Calculated properties

Task: estimate the r2SCAN meta-GGA result for potassium platinum telluride (K2Pt3Te4) (Fmmm).
Answer: V/N 30.8 A^3/atom

Q: What does DFT (PBEsol) give for yttrium indium nitride (Y3InN) (Pm-3m)?
A: The V/N is 21.6 A^3/atom.

Task: estimate the PET-OMAD-S (machine-learned potential) result for Ag2HgGeTe4 (I-42m).
Answer: V/N 31.5 A^3/atom

Q: What does MACE-MPA-0+D3(BJ) (machine-learned potential) give for aluminum telluride (AlTe) (R3m) (at 3 GPa)?
A: The V/N is 27.9 A^3/atom.

Q: What does DFT-LDA give for the Ti-Mn-Tl-Sn compound Ti6Mn3TlSn2 (Cmmm)?
A: The V/N is 15.5 A^3/atom.

Task: estimate the r2SCAN+SOC result for vanadium molybdenum germanide (VMoGe4) (C2/m).
Answer: V/N 14.8 A^3/atom

Task: estimate the MACE-MPA-0 (machine-learned potential) result for the Co-Ga compound Co5Ga (Cmmm).
Answer: V/N 11.4 A^3/atom

Q: What does DFT (PBEsol) give for nickel germanide (Ni3Ge) (I4/mmm)?
A: The V/N is 11.0 A^3/atom.

Q: What does PET-OMat-S+D3(BJ) (machine-learned potential) give for BaMg2As2O8 (R-3)?
A: The V/N is 13.1 A^3/atom.

Q: What does vdW-DF2 give for the Pt-Au compound PtAu (P4/mmm) (1 + 1 superlattice)?
A: The V/N is 19.1 A^3/atom.

Q: What does HSE06 hybrid DFT give for MgAg2SiSSe3 (Cm)?
A: The V/N is 24.4 A^3/atom.

Q: What does TM give for GaAlPBi (Pmm2)?
A: The V/N is 25.2 A^3/atom.

When unstrained ZrN (Fm-3m) is measured, the volume is 11.99 Å³/atom (diffraction).
Task: estimate the HSEsol result for cubic ZrN (-1.2% uniaxial strain along [001]).
Answer: V/N 11.6 A^3/atom

Task: estimate the DFT (PBEsol) result for Ba3CaAg4Sn4 (C2).
Answer: V/N 27.5 A^3/atom

Q: What does DFT-LDA give for NaAgLiRhH6 (F-43m)?
A: The V/N is 8.3 A^3/atom.

Q: What does r2SCAN meta-GGA give for L12 CrPd3 (Pm-3m)?
A: The V/N is 14.8 A^3/atom.